Computed values

Rh3 W1 (P6₃/mmc), (0001) facet, 6.5 Å thick layer / PBEsol / vacuum work function 5.33 eV
AuCuSb2 (P-3m1), (10-10) surface, 3.7 Å film / r2SCAN / vacuum work function 4.08 eV
1T-TaS2 (P-3m1), sheet, 2 layers / r²SCAN+D3(BJ) / vacuum work function 5.13 eV [experiment: TaS2 (P-3m1): work function = 5.2 eV]
Pt2Mo-type VNi2 (Immm), (010) surface, 8.9 Å film / PBEsol / vacuum work function 4.59 eV
Al5 Ni1 (C2/m), (100) facet, 6.7 Å thick layer / r2SCAN / vacuum work function 4.16 eV
Mo1 Re1 S8 W2 (Pm), two-dimensional (2D) nanosheet, 2 layers thick / rev-vdW-DF2 / vacuum work function 4.07 eV
WSiGe (P3212), (0001) surface, 6.7 Å film / HSE06 (remark: doubtful) / vacuum work function 4.50 eV
Mo1 Se4 Ta1, two-dimensional (2D) nanosheet / r2SCAN / vacuum work function 5.59 eV